First-principles data

compound; symmetry; system; method; result; observed
Cu15Sn16Br; #166; -; r2SCAN+rVV10; magnetization M 0.00 Bohr magnetons per atom; -
half-Heusler hafnium nickel tin; #216; -; r2SCANh; atomic volume 18.6 Å3/atom; volume = 18.76 Å³/atom (diffraction)
Co2Zn2N; #123; face: (0 0 1); r2SCAN, with faces that a learned potential relaxed and DFT didn't; energy of formation of a 5 nm nanocrystal based on surface slabs optimised with an ML potential instead of DFT 0.249 eV per atom; -
Mn4CoGe3; #162; -; DFT (r2SCAN); atomic volume 13.8 Å3/atom; -
α-yttrium pyrosilicate; -; -; PBE0; calculated band gap 7.31 eV; -
MoTe2O7; #2; -; r2SCAN+rVV10; enthalpy of formation -1.50 eV per atom; -
In7GeCAs7S32; #1; no spin; r2SCAN+rVV10; atomization energy per atom 3.37 eV per atom; -
SnGe2S6 (111); #43; -; r2SCAN+rVV10; surface energy 0.27 J m⁻²; -